Calculated properties

Q: What does HSE06@PBE give for tetragonal Na₂K₂OBr₂ [I4/mmm, No. 139]?
A: The calculated band gap is 2.68 eV.

Q: What does MACE-MPA-0 (machine-learned potential) give for cubic mercury phosphide (Hg₃P₂) [Ia3̄, No. 206]?
A: The longitudinal speed of sound in a polycrystal is 2.268 km/s, the transverse speed of sound in a polycrystal is 0.926 km/s and the elastic Debye temperature is 106.2 K.

Q: What does HSE06@PBE give for orthorhombic ordered W₀.₅Mo₀.₅O₃ [Cmm2, No. 35] (+3% uniaxial deformation along [001], cell otherwise fixed)?
A: The calculated smallest direct gap is 2.626 eV.

Task: estimate the GGA-PBEsol result for cubic double perovskite WMgSr₂O₆.
Answer: volume 12.3 Å³/atom

Q: What does GGA-PBE give for monoclinic silver titanium fluoride (Ag₅Ti₂F₁₃) [C2/m, No. 12] ((001) in-plane biaxial strain of +1.5%)?
A: The energy relative to the unstrained cell is 1.296 meV/atom and the mean in-plane stress, positive in tension is 0.941 GPa.

Task: estimate the r²SCAN result for trigonal ordered Mg₀.₂₅Zn₀.₇₅O [P3m1, No. 156] ((0001) in-plane biaxial strain of +3%).
Answer: calculated band gap 1.54 eV
Experiment gives Mg0.25Zn0.75O (alloy, P63mc) a band gap of 3.83 eV (film, optical absorption).

Task: estimate the GGA-PBE result for tetragonal HfCr₂CN₂ [I4/mmm, No. 139] (keeping the Ti₂HfCN₂ lattice).
Answer: density of states within about 0.2 eV of the Fermi level 0.521 states/eV per atom, spin polarisation near the Fermi level 66.13 % and largest spin moment on one atom 2.657 μB

Task: estimate the LDA result for a sheet of ordered GaTe₀.₅Se₀.₅.
Answer: calculated smallest direct gap 1.139 eV

Task: estimate the PET-OMat-S (machine-learned potential) result for HfZrO4 [P-4m2] (+1.2% shear strain between [001] and [110]).
Answer: energy relative to the unstrained cell 0.069 meV/atom and shear stress 0.159 GPa

Task: estimate the GGA-PBE result for rhombohedral indium gallium arsenide (In₄Ga₃As₇) [R3m, No. 160] (R3m atomic arrangement with 29% mixed pairs).
Answer: formation energy -0.26 eV/atom

Task: estimate the RPBE result for tetragonal ordered Ta₀.₅Nb₀.₅Al₃ [P4/mmm, No. 123] ((001) in-plane biaxial strain of +1%).
Answer: density of states within about 0.2 eV of the Fermi level 0.134 states/eV per atom

Q: What does LDA give for cubic ordered Sn₀.₅Ge₀.₅ [F4̄3m, No. 216] (remark: doubtful)?
A: The density of states within about 0.2 eV of the Fermi level is 0.041 states/eV per atom.

Task: estimate the GGA-PBE result for BiAlO3 [R3m].
Answer: formation energy -2.08 eV/atom

Q: What does HSE06 give for SOD-MgO?
A: The calculated smallest direct gap is 4.431 eV.
In the lab, MgO (Fm-3m) shows a band gap of 7.7 eV (direct, optical).

Task: estimate the MACE-MPA-0 (machine-learned potential) result for rhombohedral ordered Mg₀.₅Zn₀.₅O [R3̄m, No. 166].
Answer: formation energy -2.13 eV/atom

Task: estimate the GGA-PBEsol result for PtPdGe2 [P21].
Answer: density of states within about 0.2 eV of the Fermi level 0.295 states/eV per atom

Task: estimate the GGA-PBE result for zinc-blende InSb [F-43m].
Answer: bulk modulus 37 GPa
In the lab, it shows a bulk modulus of 47 GPa (zincblende).

Task: estimate the r²SCAN result for trigonal Ag-In compound Ag₃In [P3̄m1, No. 164] ((0001) in-plane biaxial strain of -1.2%) (remark: doubtful).
Answer: mean Fermi velocity 12.70 10⁵ m/s

Task: estimate the GGA-PBE result for tetragonal Mo-Nb-Ru compound MoNbRu₂ [I4/mmm, No. 139] (+1.8% shear deformation between [001] and [110]).
Answer: density of states within about 0.2 eV of the Fermi level 1.213 states/eV per atom, mean Fermi velocity 4.498 10⁵ m/s, energy relative to the unstrained cell 1.799 meV/atom and shear stress 1.972 GPa

Task: estimate the GGA-PBE result for tetragonal MoGeSi [I4mm, No. 107].
Answer: volume 14.5 Å³/atom

Q: What does GGA-PBE give for orthorhombic ordered Ni₂Ge₀.₅Si₀.₅ [Pmmn, No. 59] (+0.8% axial strain in the [010] direction)?
A: The longest distance from Ni to its first shell of neighbours is 2.726 Å and the mean transverse strain is -0.166 %.

Q: What does MACE-MPA-0 (machine-learned potential) give for trigonal Zr-Al-Pb-Sn compound Zr₁₀AlPb₆Sn [P3̄1m, No. 162] (+1.5% axial strain in the [112̄0] direction)?
A: The volume is 23.1 Å³/atom.

Q: What does r²SCAN give for Pb3Nb2SnO9 [Cm]?
A: The hole mass (harmonic mean over directions) is 2.639 m_e.

Task: estimate the LDA result for orthorhombic cesium strontium bromide (CsSrBr₃) [Pnma, No. 62].
Answer: volume 34.7 Å³/atom